Simulation summary

SnMgPd (space group #216)
functional: r2SCAN+D3(BJ)-ATM
calculated bandgap energy: 0.00 eV

LiLa2NbO6 (space group P21/c), +3% shear strain between [001] and [010]
functional: DFT (PBEsol)
calculated bandgap energy: 3.44 eV

Sc₄CS₂ (space group #65), lattice fixed to that of Y₄CS₂
functional: HSE03
calculated bandgap energy: 0.00 eV

full-Heusler Fe₂TiSi
functional: hybrid DFT (HSE06)
calculated bandgap energy: 1.93 eV
experiment: Fe2TiSi (full Heusler L2_1, Fm-3m): band gap 0.4 eV (film, 300 K, optical absorption)

ordered Hf₁.₅Ti₀.₅RuPtSb₂ (space group #5)
functional: r2SCANh
calculated bandgap energy: 1.70 eV

lanthanum hafnium oxide (space group #12)
functional: evGW0@r2SCAN
calculated bandgap energy: 5.92 eV
experiment: La2Hf2O7 (amorphous): optical gap 5.43 eV (film, indirect, annealed at 850 C, transmittance Tauc plot)

AgPtY₂ (space group #123)
functional: PBEsol+SOC
calculated bandgap energy: 0.00 eV

RuCrTa₂ (space group #123)
functional: hybrid DFT (HSE06)
calculated bandgap energy: 0.00 eV